iron monoboride (space group Cmcm), [100]–[001] shear strain: +4.5% | r²SCAN+rVV10 | D(E) averaged from about 0.2 eV below to about 0.2 eV above E_F: 0.472 states/eV per atom | average v_F: 3.878 10⁵ m/s | near-E_F spin polarization: -47.96 % | maximum site-projected spin moment: 2.019 Bohr magnetons | E(ε) − E(0): 10.94 meV/atom | shear stress τ: 9.695 GPa; vs measured: unstrained FeB (Pnma): ordered moment = 1.1 μB (for Fe, 4 K, magnetisation)
Pt7Ni (space group Fm-3m), +1% biaxial strain in the (001) plane | r²SCAN | D(E) averaged from about 0.2 eV below to about 0.2 eV above E_F: 1.381 states/eV per atom | near-E_F spin polarization: -32.69 % | maximum site-projected spin moment: 1.143 Bohr magnetons | E(ε) − E(0): 2.463 meV/atom | mean in-plane stress (negative in compression): 2.590 GPa
Ga2 N1 Sb1 (space group Pmc2_1), +2.4% strain along [100], no Poisson relaxation | HSE | D(E) averaged from about 0.2 eV below to about 0.2 eV above E_F: 0.115 states/eV per atom | E(ε) − E(0): 4.086 meV/atom | stress along the uniaxial loading direction (positive for tension): 2.995 GPa
Al3 Ba1 (space group Pmmm) | r²SCAN | D(E) averaged from about 0.2 eV below to about 0.2 eV above E_F: 0.322 states/eV per atom | direction-averaged ω_p: 6.224 eV | product of resistivity and electron mean free path, averaged over directions: 14.60 10⁻¹⁶ Ω m²
Cu4 Pd1 Sb1 (space group F-43m), [001]–[110] shear strain: +3.38% | BEEF-vdW | D(E) averaged from about 0.2 eV below to about 0.2 eV above E_F: 0.421 states/eV per atom | E(ε) − E(0): 1.711 meV/atom | shear stress τ: 1.143 GPa
ZrCoNiSi2 (space group I-4m2), +2% uniaxial strain along [001], other dimensions held | HSE | D(E) averaged from about 0.2 eV below to about 0.2 eV above E_F: 0.245 states/eV per atom | near-E_F spin polarization: 14.85 % | maximum site-projected spin moment: 1.552 Bohr magnetons | E(ε) − E(0): 4.777 meV/atom | stress along the uniaxial loading direction (positive for tension): 5.505 GPa
SnZr3 (space group I4/mmm) | HSE | D(E) averaged from about 0.2 eV below to about 0.2 eV above E_F: 0.652 states/eV per atom | average v_F: 4.283 10⁵ m/s
TaPt (space group Cmcm), -3% biaxial strain in the (010) plane | GGA-PBEsol | D(E) averaged from about 0.2 eV below to about 0.2 eV above E_F: 0.898 states/eV per atom | average v_F: 4.353 10⁵ m/s | mean in-plane stress (negative in compression): -12.41 GPa